Calculated properties

At the r2SCAN level, Nb6FeRh (space group Pm-3) shows a length of lattice vector a of 5.100 angstrom, a theoretical density of 8.965 g/cm^3 and a mean nearest-neighbour distance of 2.605 angstrom. At the r2SCAN level, Ga₄CoIrSc₂ (space group Amm2, no. 38) (under biaxial strain of +1% in the (001) plane) shows a length of lattice vector a of 6.655 angstrom, a unit cell dimension b of 4.128 angstrom, a c of 9.467 angstrom, a theoretical density of 7.917 g/cm^3, a mean nearest-neighbour distance of 2.520 angstrom and a distance from iridium to the closest atom in its first coordination shell of 2.539 angstrom. At the r2SCAN level, In₂Au (space group Pnma, no. 62) (under biaxial strain of -1% in the (010) plane) shows a length of lattice vector a of 7.444 angstrom, a unit cell dimension b of 4.228 angstrom, a c of 8.530 angstrom, a theoretical density of 10.55 g/cm^3, a mean nearest-neighbour distance of 2.807 angstrom and a distance from indium to the closest atom in its first coordination shell of 2.743 angstrom. Experiment gives unstrained In2Au (Fm-3m) a density of 10.3 g/cm³. At the HSE06+D3 level, Xe (space group Fm3̄m, no. 225) shows a length of lattice vector a of 6.599 angstrom, a theoretical density of 3.035 g/cm^3 and a mean nearest-neighbour distance of 4.666 angstrom. Experimentally, Xe (Fm-3m) has a = 6.24 Å (fcc). Experimentally, Xe (solid, Fm-3m) has a density of 3.6 g/cm³. According to r2SCAN, Cu6SnO8 (space group Fm-3m) has a length of lattice vector a of 9.151 angstrom, a theoretical density of 5.444 g/cm^3, a mean nearest-neighbour distance of 1.935 angstrom, a distance from tin to the closest atom in its first coordination shell of 2.220 angstrom and a maximum first-shell Sn–neighbour separation r_max of 2.220 angstrom. At the HSE06+D3 level, C₄H₆O₂S₂ (space group P1̄, no. 2) (under 3 GPa) shows a length of lattice vector a of 4.952 angstrom, a unit cell dimension b of 5.389 angstrom, a c of 10.25 angstrom, a theoretical density of 1.933 g/cm^3, a mean nearest-neighbour distance of 1.200 angstrom and a distance from oxygen to the closest atom in its first coordination shell of 1.016 angstrom. In experiments on C4H6O2S2 (P-1), a = 5.291, b = 5.784, c = 10.625 Å (single crystal, 153 K, single-crystal X-ray diffraction, on the paper's own axes). At the HSE06 level, VBa₂O₃H (space group Immm, no. 71) shows a length of lattice vector a of 3.877 angstrom, a unit cell dimension b of 4.011 angstrom, a c of 13.37 angstrom, a theoretical density of 5.985 g/cm^3, a mean nearest-neighbour distance of 2.193 angstrom and a distance from vanadium to the closest atom in its first coordination shell of 1.938 angstrom. According to r2SCAN, L12 Rh₃Ta (space group Pm3̄m, no. 221) has a length of lattice vector a of 3.869 angstrom, a theoretical density of 14.04 g/cm^3 and a mean nearest-neighbour distance of 2.736 angstrom. Measurements on it find a = 3.86 Å (diffraction).